When MoMn2Al (space group Fm-3m) is calculated with MACE-MPA-0 (machine-learned potential), the atomic volume is 12.9 A^3/atom.
We ran PET-OMAD-S (machine-learned potential) on YSc4InN6 (space group P3m1) and found that its atomic volume is 11.9 A^3/atom.
In the lab, RuAl (Pm-3m) shows a volume of 13.39 Å³/atom (diffraction). We ran MACE-MPA-0 (machine-learned potential) on RuAl (space group P2/m) and found that its atomic volume is 13.6 A^3/atom.
We ran AM05 on Cs2ZrSe3 (space group Cmcm) and found that its atomic volume is 37.5 A^3/atom.
When AgCuZnSiSe4 (space group I-4) (+0.5% biaxial strain in the (100) plane) is calculated with HSE06, the atomic volume is 23.0 A^3/atom.
Measurements on CuScS2 (P3m1) find a volume of 18.40 Å³/atom (diffraction). When CuScS2 (space group I-42d) is calculated with HSE06, the atomic volume is 21.3 A^3/atom.
In experiments on K2AgSb (C2221), the volume is 33.97 Å³/atom (diffraction). We ran Hartree-Fock on K2AgSb (space group Cmcm) and found that its atomic volume is 40.1 A^3/atom.
When Au3In4 (space group R-3m) is calculated with PBEsol, the atomic volume is 22.0 A^3/atom.
We ran PBEsol+D3(BJ) on MgGeAs2 (space group I-42d) (under an applied pressure of 1.5 GPa) and found that its atomic volume is 23.9 A^3/atom.
When Ta3W2N5 (space group P-6m2) is calculated with PBEsol, the atomic volume is 10.4 A^3/atom.
When SrCuZn (space group P4/nmm) is calculated with r2SCAN, the atomic volume is 23.5 A^3/atom.
In the lab, unstrained GeO2 (P42/mnm) shows a volume of 9.20 Å³/atom (diffraction). When α-PbO2-type GeO2 (space group Pbcn) (+0.75% biaxial strain in the (001) plane) is calculated with PET-MAD-S 1.6+D3(BJ) (machine-learned potential), the atomic volume is 9.2 A^3/atom.
We ran LDA on In4GaN2Sb3 (space group R3m) and found that its atomic volume is 24.3 A^3/atom.
When wurtzite-derived ZnSiN2 is calculated with PET-OMAD-S (machine-learned potential), the atomic volume is 10.3 A^3/atom.
When Ag3Cd2BiO6 (space group C2/m) is calculated with LDA, the atomic volume is 15.3 A^3/atom.
When Ti4CuHg3 (space group I4/mmm) is calculated with HSE06, the atomic volume is 17.6 A^3/atom.